According to GGA-PBE, Co12NbTaTi2 in I4/mmm has a calculated band gap of 0.00 eV.
At the LDA level, silver-site platinum in In4CuAg in I422 (substituted fraction x = 1/4) shows a near-Fermi-level density of states (DOS, window half-width ≈ 0.4 eV) of 0.397 states/eV per atom.
According to PET-MAD-S 1.6 (machine-learned potential), the (11-20) surface of PdBi in P63/mmc (slab thickness = 4.3 Å) has a surface energy γ of 0.64 J m-2.
At the SevenNet-l3i5 (machine-learned potential) level, a neutral arsenic vacancy (next to 2 Ga and 2 In) in Al2Ga3In2As7 in P1 (pure-element reservoirs, 28-atom supercell) shows a defect formation energy of 1.98 eV.
According to revTPSS, the (11-20) surface of Ga5PAs4 in R3m (slab thickness = 6.0 Å) has an EA of 4.89 eV.
According to WC, a film with its surfaces parallel to the (100) planes of titanium monosilicide (thickness ~10 Å, Al replacing the outermost Si atoms) has a near-Fermi-level density of states (DOS, window half-width ≈ 0.2 eV) of 0.690 states/eV per atom.
At the TPSS level, calcium hydride chloride in P63/mmc shows a calculated widest band gap in the vicinity of the Fermi level of 4.060 eV and a calculated HOMO-LUMO energy gap ΔE_HL of 4.060 eV.
According to GGA-PBEsol, a neutral strontium vacancy in strontium orthoplumbate in Pbam (simulation box of 28 atoms) has an average outward displacement of the defect's nearest neighbors of 0.189 Å and a maximum atomic displacement in the host lattice of 0.343 Å.
According to GGA-PBEsol, iron palladium in R-3m has a near-Fermi-level density of states (DOS, window half-width ≈ 0.2 eV) of 0.932 states/eV per atom, a mean magnitude of the group velocity on the Fermi surface of 3.657 10⁵ m/s, a DOS spin polarization near E_F of -69.77 % and a maximum local spin moment of 2.926 Bohr magnetons. Measurements on FePd (CuAuI type, P4/mmm) find an ordered moment of 2.85 μB (for Fe).
According to rev-vdW-DF2, Ge5Si3 in P3m1 has an atomic volume of 22.5 Å³/atom.
At the EAM (force field) level, the (100) surface of MoTi in Cmmm (slab thickness = 7.8 Å) shows a surface energy γ of 2.02 J m-2.
At the GGA-PBE level, Si4Sn3Ge in Fmm2 shows an E_f of 0.13 eV per atom.
According to GGA-PBE, Sn substituting for Ga in AlGa3Sb4 in P-43m (1 in 12) (remark: doubtful) has a substitution energy of 0.83 eV.
According to mBJ, Ge substituting for Ga in GaAl3N4 in P3m1 (1 in 4) has a calculated widest band gap in the vicinity of the Fermi level of 4.046 eV and a calculated HOMO-LUMO energy gap ΔE_HL of 0.000 eV. In the lab, Al0.75Ga0.25N (alloy, wurtzite, P63mc) shows a band gap of 5.25 eV (film, 300 K, deep-UV photoluminescence).
At the GGA-PBEsol level, the (110) surface of Cu2Co in I4/mmm (slab thickness = 5.2 Å) shows a surface energy γ of 2.19 J m-2.
At the SevenNet-l3i5+D3(BJ) (machine-learned potential) level, a sheet of BiAsSe2Te in R3m (3 layers) shows a cleavage energy of 0.34 J m-2.